SCAN+rVV10 run on rock-salt indium(III) phosphide (space group Fm-3m), substitutional Sc on the In site, 1 in 16 finished: density of states N(E) averaged over approximately E_F ± 0.4 eV = 0.453 states/eV per atom
SOGGA run on tetragonal Mg2CeSi2 (space group P4/mmm) finished: magnetic moment = 0.1 μB/atom
r2SCAN meta-GGA run on rhombohedral Co3NiCu3 (space group R3m) finished: length of lattice vector a = 2.476 angstrom, unit-cell parameter c = 43.79 angstrom, crystal density = 9.130 g/cc, average nearest-neighbor distance = 2.475 angstrom, smallest interatomic separation = 2.473 angstrom
r2SCAN meta-GGA run on Hf4Cr2CN5 (space group P-3m1), neutral Hf-on-Cr antisite, 48-atom cell finished: density of states N(E) averaged over approximately E_F ± 0.4 eV = 0.292 states/eV per atom, DOS spin polarization near E_F = 8.15 %, net magnetic moment of the simulation cell (spin only) = 18.7 Bohr magnetons, maximum local spin moment = 2.638 Bohr magnetons
vdW-DF-cx run on tetragonal Y2IrNi (space group P4/mmm) finished: density of states N(E) averaged over approximately E_F ± 0.4 eV = 0.556 states/eV per atom
rMS-RPBEl run on tetragonal ordered In0.6Al0.4Sb (space group I-4m2) finished: calculated direct gap E_g,dir = 0.468 eV
vdW-DF2 run on orthorhombic copper indium telluride (CuInTe2) (space group Pmn21), substitutional Mg on the Cu site, 1 in 8 (remark: doubtful: it includes the strain energy of another functional's geometry) finished: substitutional energy = -1.4 eV
vdW-DF2 run on trigonal CaZn2P2 (space group P-3m1), (10-11) surface plane, 12.3 Å film finished: valence band maximum below the vacuum level = 5.1 eV [experimental value: CaZn2P2 (P-3m1): ionisation energy 5 eV (powder, photoelectron yield spectroscopy)]